Simulation summary

[r2SCAN+rVV10] AgBiHgI6 (P312): V/N = 37.2 Å3/atom
[r2SCAN+rVV10] tetragonal barium manganese germanide (BaMnGe) (P4/nmm, tetragonal): V/N = 26.2 Å3/atom [experimental value: volume = 26.73 Å³/atom (diffraction)]
[DFT-r2SCAN] monoclinic praseodymium scandium rhodium oxide (Pr4Sc3Rh5O18) (P21, monoclinic): V/N = 11.8 Å3/atom
[DFT-PBEsol] tetragonal Sr-Mg-Pt-Zn compound Sr2Mg3PtZn4 (P4mm, tetragonal): V/N = 21.9 Å3/atom
[DFT-r2SCAN] triclinic NbP3O10 (P-1, triclinic): V/N = 14.4 Å3/atom
[DFT-r2SCAN] tetragonal Ca-Pb-Sn compound CaPb2Sn (P4/mmm, tetragonal): V/N = 28.7 Å3/atom
[r2SCAN+rVV10] LaPS (Pnma): V/N = 22.7 Å3/atom
[DFT-r2SCAN] C15 CuBe2: V/N = 8.8 Å3/atom
[DFT-r2SCAN] monoclinic Ba3AsBr3 (P2/m, monoclinic): V/N = 41.8 Å3/atom
[r2SCAN+D4] trigonal Ge4TeSe3 (P3m1, trigonal): V/N = 25.1 Å3/atom
[DFT-r2SCAN] rhombohedral Th2BP (R-3m, rhombohedral): V/N = 23.8 Å3/atom
[DFT-PBE] tetragonal Y-Mg-Au compound Y2MgAu2 (P4/mbm, tetragonal): V/N = 24.0 Å3/atom
[DFT-r2SCAN] GaPO4 (I-4): V/N = 14.9 Å3/atom [experimental value: GaPO4 (P3121): volume = 12.60 Å³/atom (173 K, diffraction)]
[DFT-r2SCAN] tetragonal barium strontium copper oxide (BaSr3Cu8O16) (P-4, tetragonal): V/N = 12.3 Å3/atom
[DFT-r2SCAN] cubic neodymium boride (NdB6) (Pm-3m, cubic): V/N = 10.1 Å3/atom [experimental value: volume = 10.05 Å³/atom (diffraction)]
[r2SCAN+rVV10] monoclinic Cs3LaI4Br2 (P21/c, monoclinic): V/N = 50.0 Å3/atom
[r2SCAN+rVV10] K2AuSb (P63/mmc): V/N = 30.7 Å3/atom
[DFT-r2SCAN] hexagonal calcium aluminum boride (CaAlB4) (P6/mmm, hexagonal): V/N = 10.0 Å3/atom
[r2SCAN+D4] tetragonal AgIO4 (I41/a, tetragonal): V/N = 14.0 Å3/atom [experimental value: volume = 14.51 Å³/atom (diffraction)]
[DFT-r2SCAN] cubic palladium antimonide (Pd2Sb) (Fm-3m, cubic): V/N = 19.5 Å3/atom
[r2SCAN+rVV10] orthorhombic rubidium copper vanadium sulfide (Rb2CuVS4) (Fddd, orthorhombic): V/N = 25.8 Å3/atom [experimental value: volume = 26.55 Å³/atom (293 K, diffraction)]
[DFT-PBEsol] cubic cesium lithium aluminum chloride (Cs2LiAlCl6) (Fm-3m, cubic): V/N = 24.8 Å3/atom
[DFT-r2SCAN] cubic barium cobalt phosphide (BaCoP) (P213, cubic): V/N = 20.7 Å3/atom
[DFT-r2SCAN] cubic Na-Ra compound Na2Ra (Fd-3m, cubic): V/N = 49.8 Å3/atom
[DFT-r2SCAN] orthorhombic Nb-Mo compound NbMo5 (Cmmm, orthorhombic): V/N = 16.0 Å3/atom
[DFT-r2SCAN] trigonal Ru-Cu-Be compound RuCu2Be3 (P-3m1, trigonal): V/N = 9.9 Å3/atom
[r2SCAN+rVV10] orthorhombic Zn2I3Cl (P2221, orthorhombic): V/N = 33.6 Å3/atom
[DFT-r2SCAN] ZnCl2 (I-42d): V/N = 25.8 Å3/atom [experimental value: ZnCl2 (P21/c): volume = 25.10 Å³/atom (diffraction)]
[DFT-r2SCAN] Ta3C2S2 (P-3m1): V/N = 15.8 Å3/atom
[DFT-r2SCAN] YGa2 (P6/mmm): V/N = 20.8 Å3/atom [experimental value: volume = 21.10 Å³/atom (diffraction)]
[r2SCAN+rVV10] orthorhombic iron palladium arsenide (FePdAs4) (Fdd2, orthorhombic): V/N = 16.6 Å3/atom
[DFT-HSE06] rhombohedral barium cadmium tungsten oxide (Ba2CdWO6) (R3, rhombohedral): V/N = 16.1 Å3/atom